formula  space group  case  measured  method  atomic volume [Å3/atom]
perovskite potassium zinc fluoride  Pm-3m  (110) in-plane biaxial strain of +2.4%  unstrained KZnF3 (Pm-3m): volume 13.29 Å³/atom (diffraction)  PET-OMat-S (machine-learned potential)  14.5
W2V2STe7  P3m1  (0001) in-plane biaxial strain of -1%  -  r2SCAN+rVV10  24.4
BeHgZn2Te2Se2  P1  -  -  MACE-MPA-0 (machine-learned potential)  26.2
Mo6Co  R-3m  P = 1.5 GPa  -  PET-OMat-S (machine-learned potential)  15.1
Ga5Al3TeSe7  P3m1  at 6 GPa  -  PET-OMAD-S+D3(BJ) (machine-learned potential)  21.1
W2Au  C2/m  -  -  DFT (r2SCAN)  16.4
SrInAs  P-6m2  -  -  DFT (r2SCAN)  28.9
wurtzite-derived Mg2PN3  -  (100) in-plane biaxial strain of +2.4%  unstrained Mg2PN3 (Cmc21): volume 10.87 Å³/atom (diffraction)  MACE-MPA-0 (machine-learned potential)  11.4
In2NP  P3m1  P3m1-type order, 50% pairs of dissimilar atoms  -  PET-OMat-S (machine-learned potential)  21.0
AgNCO  Pm  -  -  rev-vdW-DF2  13.7
NbPt2Se4Te2  Cm  +1% uniaxial deformation along [010]  -  r2SCAN+rVV10  23.8
Ca2CoZnO2S2  P3m1  -  -  CHGNet 0.3.0 (machine-learned potential)  17.3